Calculated properties

Crystal	Space group	System	Functional	Remark	Result	observed
FeC2N2Te2	C2/m, no. 12	sheet, 1L	rev-vdW-DF2	-	electron affinity (EA) 3.66 eV	-
TaWMoAs2P	Cm	-	SevenNet-l3i5 (machine-learned potential)	-	ΔH_f -0.37 eV atom⁻¹	-
Si3CGe2	I-4m2	-	PBEsol	-	electronic density of states near the Fermi level (within about 0.4 eV) 0.076 states/eV per atom	-
W2MoGe2Si4	Fmm2, no. 42	-	PBEsol	-	electronic density of states near the Fermi level (within about 0.4 eV) 0.165 states/eV per atom	-
diiridium phosphide	-	(111) film, about 10 Å thick, with ruthenium in place of the outermost iridium	PBE	-	mean nearest-neighbour distance 2.398 angstrom; vertical height h between the lowest and highest atoms 7.894 angstrom; distance from a substituent to the closest unsubstituted atom of the slab 2.399 angstrom	-
ordered Zr0.5Ti0.5O2	Pmn21, no. 31	(100) slab, 7.8 Å thick layer	HSE06	-	calculated smallest valence-to-conduction band gap at the same k-point 5.483 eV	bulk Zr0.5Ti0.5O2 (alloy, Pbcn): band gap = 3.65 eV (diffuse reflectance at room temperature)
PdNi2	P-3m1	-	PET-OMat-S (machine-learned potential)	without LO-TO splitting	ω_max(Γ) 265 cm^-1	-
Na2SbPN4	I-4, no. 82	-	PBEsol	-	longitudinal sound speed in the polycrystalline material 6.247 km/s; polycrystalline transverse sound velocity 3.503 km/s; elastic Debye temperature θ_D 493.2 K	-
M'-yttrium tantalate	P2/c, no. 13	(010) slab, 10.8 Å thick layer	HSE06@PBE	-	calculated smallest valence-to-conduction band gap at the same k-point 6.168 eV	bulk YTaO4 (C2/c): optical gap = 5.0 eV (single crystal, absorption edge from Tauc plots of polarized transmittance)
vacancy-ordered double perovskite rubidium hexachloropalladate	-	-	PBEsol	-	ΔH_f -1.25 eV atom⁻¹	-
tetragonal scheelite BVO	-	-	PET-MAD-S 1.6 (machine-learned potential)	-	volume per atom 12.7 Å3/atom	BiVO4 (Pbcn): volume = 13.51 Å³/atom (diffraction)
antifluorite magnesium stannide	-	(111) slab, 15.7 Å thick layer	PBEsol	-	electron affinity (EA) 3.22 eV	-